DFT results

At the r2SCAN meta-GGA level, Fe$_3$GaGe$_2$ (P6/mmm) (remark: doubtful) shows a volume of 14.6 Å³/atom.
According to HSE06 hybrid DFT, Pd$_8$Pt$_4$TaZr$_3$ (I4/mmm) has a volume of 15.8 Å³/atom.
At the r2SCAN meta-GGA level, AuO$_2$Pt (P2/m) (-1% uniaxial strain along [001]) shows a volume of 14.1 Å³/atom.
According to SevenNet-0 (machine-learned potential), La2AgP2O (C2/m) has a volume of 21.4 Å³/atom.
According to EAM (force field), Fe$_4$NiPt$_4$ (I4/mmm) has a volume of 12.5 Å³/atom.
According to DFT (PBEsol), TaNbCo5Ni (P4/mmm) has a volume of 11.6 Å³/atom.
At the OFR2 level, ordered Hf$_{0.5}$Zr$_{0.5}$GeAs (P4mm) shows a volume of 18.4 Å³/atom.
According to HSE06 hybrid DFT, Ir$_2$NiSi$_2$ (P-3m1) has a volume of 13.3 Å³/atom.
At the r2SCAN meta-GGA level, Ag$_3$AlCo$_3$ (R3m) (spins ferromagnetic) (remark: doubtful) shows a volume of 14.3 Å³/atom.
At the r2SCAN meta-GGA level, Al5GaN5As (P1) (-1.2% biaxial strain in the (001) plane) shows a volume of 12.0 Å³/atom.
At the DFT-LDA level, L12 titanium trialuminide (Pm-3m) (-1% uniaxial strain along [110]) shows a volume of 14.9 Å³/atom.
According to r2SCAN-L, Al$_3$AsN$_2$ (I-4m2) has a volume of 13.6 Å³/atom.
At the r2SCAN+D3(BJ) level, NbSe$_7$TeW$_3$ (P3m1) (-3% uniaxial strain along [1-100]) shows a volume of 21.1 Å³/atom.
At the SevenNet-l3i5 (machine-learned potential) level, MnSe$_2$Te$_2$Zn$_3$ (Cmm2) (remark: not the ground state) shows a volume of 26.8 Å³/atom.
According to DFT (PBEsol), Lu3O (P63/mcm) (-0.8% biaxial strain in the (10-10) plane) has a volume of 20.5 Å³/atom.
At the DFT (PBEsol) level, CaPtN (P42/mmc) shows a volume of 16.4 Å³/atom.
At the r2SCAN meta-GGA level, Ag2Li2TiS4 (I-42m) (-1% uniaxial strain along [001]) shows a volume of 21.0 Å³/atom.
According to r2SCAN meta-GGA, AuCu$_8$Pd$_5$ (Amm2) (at 5 GPa) has a volume of 12.8 Å³/atom.
According to DFT (PBEsol), chalcopyrite CdSiAs2 (I-42d) (+2% uniaxial strain along [001]) has a volume of 23.8 Å³/atom.
Experimentally, C6H5ClN2 (P-1) has a volume of 12.61 Å³/atom (123 K, diffraction). At the PET-MAD-S 1.6+D3(BJ) (machine-learned potential) level, C$_6$H$_5$ClN$_2$ (P-1) shows a volume of 11.4 Å³/atom.
According to r2SCAN meta-GGA, AgLiNi$_4$Zr$_4$ (P4/m) has a volume of 16.6 Å³/atom.
According to MACE-MPA-0 (machine-learned potential), CP$_2$S$_3$Y$_6$ (C2/m) has a volume of 21.1 Å³/atom.
At the HSE06 hybrid DFT level, AlVO4 (Cmcm) shows a volume of 10.8 Å³/atom.
At the rev-vdW-DF2 level, ordered Mg$_{0.5}$Cd$_{0.5}$Sn$_2$O$_3$ (Pm) (-1% biaxial strain in the (001) plane) shows a volume of 17.9 Å³/atom.